Computed values

At the rMS-RPBEl level, AgYSe2 (#10) shows a theoretical direct gap E_g,dir of 1.836 eV.
At the DD-r²SCANH level, sodium tetraiodoaluminate (#82) shows a theoretical direct gap E_g,dir of 6.371 eV.
At the GGA-PBEsol level, ordered ZnS0.25Se0.75 (#121) shows a theoretical direct gap E_g,dir of 1.421 eV.
At the GLLB-SC level, chalcopyrite zinc silicon nitride shows a theoretical direct gap E_g,dir of 5.194 eV.
At the DD-PBE0 level, GaGeO3 (#162) (uniaxially strained by -3.6% along [11-20]) shows a theoretical direct gap E_g,dir of 5.179 eV.
At the HISS+SOC level, HgPb2SSe2 (#156) (constrained to the Cd2HgSSe2 lattice) (remark: doubtful: a control may not isolate what it is meant to, or may not be quite as described) shows a theoretical direct gap E_g,dir of 0.912 eV.
At the mBEEF level, PdCs2S2 (#71) shows a theoretical direct gap E_g,dir of 1.881 eV.
At the LDA level, AlHg2KS4 (#23) (under 1 GPa pressure) shows a theoretical direct gap E_g,dir of 1.407 eV.
At the WC level, CdPb2Se2Te (#164) shows a theoretical direct gap E_g,dir of 0.743 eV.
At the evGW0@r²SCAN level, ZrSrTeO6 (#149) shows a theoretical direct gap E_g,dir of 5.540 eV.
At the HSE level, CdPb3SSe3 (#44) (biaxially strained by +0.5% in the (001) plane) shows a theoretical direct gap E_g,dir of 1.592 eV.
According to WC, AlB3N4 (#115) (uniaxially strained by +3% along [110]) has a theoretical direct gap E_g,dir of 3.144 eV.
At the HSE12s level, Cd3SbClI2 (#6) shows a theoretical direct gap E_g,dir of 1.331 eV, a m_h* (harmonic average over directions) of 0.287 m_0, an arithmetic mean of the Voigt and Reuss shear moduli of 6.74 GPa, a Young's modulus (Voigt–Reuss–Hill average) of 17.89 GPa, a Poisson's ratio from the Hill-averaged bulk and shear moduli of 0.327 and a polycrystalline longitudinal sound velocity of 2.412 km s⁻¹.
According to MS2, elpasolite CLYC has a theoretical direct gap E_g,dir of 5.473 eV. Experiment gives it a band gap of 7.5 eV (estimate from optical spectroscopy).
According to r²SCAN-L, ordered Cd0.25Hg0.25Zn0.5Te (#82) has a theoretical direct gap E_g,dir of 0.817 eV.
According to PBEsol0, FeVSb (#216) (uniaxially strained by +1% along [001]) has a theoretical direct gap E_g,dir of 2.762 eV.
According to DD-RSH-CAM, ZnCs4Sb2 (#166) has a theoretical direct gap E_g,dir of 2.053 eV.
At the sX-LDA level, Ga3BN2P2 (#115) (constrained to the Al3BN2P2 lattice) shows a theoretical direct gap E_g,dir of 0.748 eV.
According to HSE, MgZnSe2 (P-4m2) (at 1 GPa) has a theoretical direct gap E_g,dir of 2.995 eV.
According to ωB97X, GaSc2N3 (#139) (biaxially strained by +1% in the (001) plane) has a theoretical direct gap E_g,dir of 6.401 eV.
At the r²SCAN level, Al2Ga2In3Sb7 (#160) shows a theoretical direct gap E_g,dir of 0.255 eV.
At the revPBE0 level, phosphorus (#38) (biaxially strained by +2% in the (001) plane) shows a theoretical direct gap E_g,dir of 2.423 eV. As measured, unstrained P (black phosphorus, orthorhombic, Cmce) has a band gap of 0.34 eV (direct, bulk, approximate).
According to DD-r²SCANH, PtSn2S3Se3 (#8) has a theoretical direct gap E_g,dir of 1.964 eV.
According to evGW0@r²SCAN, Ruddlesden-Popper barium orthostannate (uniaxially strained by +4.5% along [100]) has a theoretical direct gap E_g,dir of 5.006 eV.